delafossite silver gallium oxide (R-3m), Cr_Ga defect, 1/7 substitution
functional: PBEsol
net spin moment of the cell: 3 μB
largest spin moment on one atom: 2.771 μB

Al1 In4 Mg5 (P4/mmm), (110)-oriented surface, 8.9 Å thick film
functional: PBEsol
surface energy: 0.71 J/m²

Ir1 O4 Rb4 (I4/m), O_i^× defect, 36-atom cell, chemical potentials of the pure elements
functional: SevenNet-0 (machine-learned potential)
remark: not the ground state
formation energy: -1.21 eV

Ru1 Zn3 (I4/mmm), (100)-oriented surface, 5.6 Å thick film
functional: HSE06
density of states within about 0.2 eV of the Fermi level: 0.583 states/eV per atom

Cu4 Ni1 Pt4 (I4/mmm)
functional: r2SCAN
formation energy: -0.09 eV per atom

wurtzite InAs (P63mc), Ti substituting for In, 1 in 18
functional: r2SCAN
lattice constant a: 4.305 Å
lattice constant c: 7.073 Å
mean distance from the doped site to its 4 nearest neighbours: 2.523 Å
change in volume per atom: -0.329 %

Sc2Si2O7 (P21/c)
functional: PBEsol
remark: doubtful
mean electron effective mass: 3.16 electron masses

Pd5 V2 (C2/c), (001)-oriented surface, 7.0 Å thick film
functional: TASK
net magnetic moment: 0.69 μB per atom

Hf4CuZn (P4/mmm)
functional: PBEsol
volume: 18.5 Å³ per atom

N8 Si5 Sn1 (Pm), Ge_Si defect (site 5 of 5), 1/10 substitution
functional: PBEsol
calculated widest gap near the Fermi level: 2.849 eV
calculated gap between filled and empty levels: 2.849 eV

AlIn3O6 (Imm2)
functional: HSE06
volume: 12.7 Å³ per atom

tetragonal barium peroxide (I4/mmm)
functional: r2SCAN
volume: 16.6 Å³ per atom
experiment: volume = 16.33 Å³/atom (diffraction)

Ag5 Mg1 Zn1 (P4/mmm), v_Ag^× defect (12-fold site), 28-atom cell, chemical potentials of the pure elements
functional: HSE06
remark: doubtful: it includes the strain energy of another functional's geometry
formation energy: 0.83 eV

Mo2 Ta3 W4 (P-3m1), v_Mo^× defect, periodic cell with 36 atoms
functional: r2SCAN
mean outward shift of the defect site's first shell of neighbours: -0.034 Å
largest shift of a host atom: 0.114 Å

Li1 Lu1 S1 Te1 (P3m1)
functional: AM05
mean electron effective mass: 0.80 electron masses

La2Y2Zr3O12 (R-3), Sc substituting for La, 1 in 4
functional: SCAN+rVV10
calculated widest gap near the Fermi level: 4.433 eV
calculated gap between filled and empty levels: 4.433 eV